Calculated properties

Formula & Space group & Case & Method & Remark & Result & observed \\
\hline
CoNiSi$_{4}$(11-20) & No. 166 & 3.8 Å slab & PBE & - & density of states within about 0.2 eV of the Fermi level 0.497 states/eV per atom & - \\
Mn$_{3}$Zn$_{2}$Al(110) & No. 123 & 3.9 Å slab & PBE & - & density of states within about 0.2 eV of the Fermi level 0.878 states/eV per atom; spin polarisation near the Fermi level -55.99 %; largest spin moment on one atom 3.721 μB & - \\
RhCo & No. 166 & - & PBE & - & density of states within about 0.2 eV of the Fermi level 1.403 states/eV per atom; mean Fermi velocity 3.495 10⁵ m/s; spin polarisation near the Fermi level -37.85 %; largest spin moment on one atom 1.995 μB & - \\
ScNbB$_{2}$(100) & No. 31 & 6.3 Å slab & PBE & - & density of states within about 0.2 eV of the Fermi level 0.467 states/eV per atom & - \\
ordered W$_{0.5}$Mo$_{0.5}$N(11-20) & No. 156 & 4.3 Å slab & r²SCAN & - & density of states within about 0.2 eV of the Fermi level 0.418 states/eV per atom & - \\
MgSc2Al & - & (110) film, about 7 Å thick, with Ag for the outermost Mg & PBE & - & density of states within about 0.2 eV of the Fermi level 0.942 states/eV per atom & - \\
MnFeNi & I4mm & - & PBEsol & doubtful & density of states within about 0.2 eV of the Fermi level 1.217 states/eV per atom; mean Fermi velocity 2.599 10⁵ m/s; spin polarisation near the Fermi level -16.26 %; shear modulus (Hill average) 127.1 GPa; Young's modulus (Hill average) 319.2 GPa; elastic constant C11 460.4 GPa & MnFeNi (alloy, Fm-3m): shear modulus 76.1 GPa (293 K) \\
TiNb$_{2}$MoN$_{4}$(11-20) & No. 187 & 7.3 Å slab & r²SCAN & - & density of states within about 0.2 eV of the Fermi level 0.644 states/eV per atom & - \\
TaMoN2 & P-3m1 & - & PBEsol & - & density of states within about 0.2 eV of the Fermi level 0.383 states/eV per atom; mean Fermi velocity 6.291 10⁵ m/s; shear modulus (Hill average) 229.6 GPa; Young's modulus (Hill average) 569.4 GPa; elastic constant C11 582.9 GPa; elastic constant C12 245.6 GPa & - \\
ordered In$_{0.5}$Ga$_{0.5}$As$_{0.5}$Sb$_{0.5}$(11-20) & No. 160 & 6.4 Å slab & LDA & doubtful & density of states within about 0.2 eV of the Fermi level 0.096 states/eV per atom & - \\
ordered TiGa$_{0.5}$Al$_{0.5}$(110) & No. 47 & 9.3 Å slab & WC & - & density of states within about 0.2 eV of the Fermi level 1.132 states/eV per atom & - \\
LaNi$_{2}$Ge$_{2}$(100) & No. 139 & 4.2 Å slab & PBEsol & doubtful & density of states within about 0.2 eV of the Fermi level 0.875 states/eV per atom & - \\
full-Heusler Co2ZrGa & Fm-3m & (110) surface, 6.3 Å film & PBEsol & - & density of states within about 0.2 eV of the Fermi level 0.705 states/eV per atom; largest spin moment on one atom 0.000 μB & - \\
RuCoSi$_{2}$(100) & No. 4 & 9.1 Å slab & LDA & - & density of states within about 0.2 eV of the Fermi level 0.488 states/eV per atom & - \\
CrMo$_{3}$C$_{2}$N$_{2}$ & No. 187 & - & LDA & - & density of states within about 0.2 eV of the Fermi level 0.354 states/eV per atom & - \\
Al & - & film with its surfaces parallel to the (0001) planes, ~12 Å thick, outermost Al replaced by In & PBEsol & - & density of states within about 0.2 eV of the Fermi level 0.471 states/eV per atom & - \\
HfZr$_{2}$N$_{3}$(10-10) & No. 164 & 11.0 Å slab & PBE & - & density of states within about 0.2 eV of the Fermi level 0.361 states/eV per atom & - \\
InBi & No. 194 & - & LDA & - & density of states within about 0.2 eV of the Fermi level 0.601 states/eV per atom & - \\
VSnS4 & P2/m & - & LDA & - & density of states within about 0.2 eV of the Fermi level 0.489 states/eV per atom; spin polarisation near the Fermi level 32.26 %; largest spin moment on one atom 0.569 μB & - \\
Mg3ZnIn2 & P-62m & (010) surface, 19.9 Å film & PBE & - & density of states within about 0.2 eV of the Fermi level 0.399 states/eV per atom & - \\
NbWS$_{2}$Se$_{2}$ & No. 8 & 2D sheet, 2-layer stack & r²SCAN & - & density of states within about 0.2 eV of the Fermi level 0.477 states/eV per atom & - \\
TiPtSi$_{2}$(010) & No. 31 & 5.5 Å slab & r²SCAN & - & density of states within about 0.2 eV of the Fermi level 0.601 states/eV per atom & - \\
TiTaCAl & R3m & (11-20) surface, 9.2 Å film & PBE & - & density of states within about 0.2 eV of the Fermi level 0.513 states/eV per atom & - \\
TaSnSe$_{4}$ & No. 10 & 2D sheet, layer count 1 & vdW-DF-C09 & - & density of states within about 0.2 eV of the Fermi level 0.449 states/eV per atom & - \\
rhombohedral NiS & - & - & optB86b-vdW & - & density of states within about 0.2 eV of the Fermi level 0.463 states/eV per atom & - \\
AuCu$_{3}$ & - & film with its surfaces parallel to the (111) planes, ~11 Å thick, outermost Cu replaced by Pd & r²SCAN & doubtful & density of states within about 0.2 eV of the Fermi level 0.432 states/eV per atom & - \\
α-Bi(0001) & - & 15.5 Å slab & PBEsol+SOC & doubtful & density of states within about 0.2 eV of the Fermi level 0.209 states/eV per atom & - \\
FeB-type TiSi & Pnma & (010) surface, 7.3 Å film & PBEsol & - & density of states within about 0.2 eV of the Fermi level 0.708 states/eV per atom & - \\
AuSn$_{2}$(100) & No. 61 & 10.6 Å slab & PBE & - & density of states within about 0.2 eV of the Fermi level 0.451 states/eV per atom & - \\
L12 Ni$_{3}$Pt(111) & - & 8.3 Å slab & PBEsol & - & density of states within about 0.2 eV of the Fermi level 1.661 states/eV per atom; spin polarisation near the Fermi level -68.54 %; largest spin moment on one atom 0.736 μB & - \\
orthorhombic WP(100) & - & 5.7 Å slab & PBE & - & density of states within about 0.2 eV of the Fermi level 0.547 states/eV per atom & - \\
WCoCuAl(110) & No. 99 & 3.9 Å slab & r2SCAN+rVV10 & - & density of states within about 0.2 eV of the Fermi level 0.642 states/eV per atom; spin polarisation near the Fermi level -27.93 %; largest spin moment on one atom 1.386 μB & - \\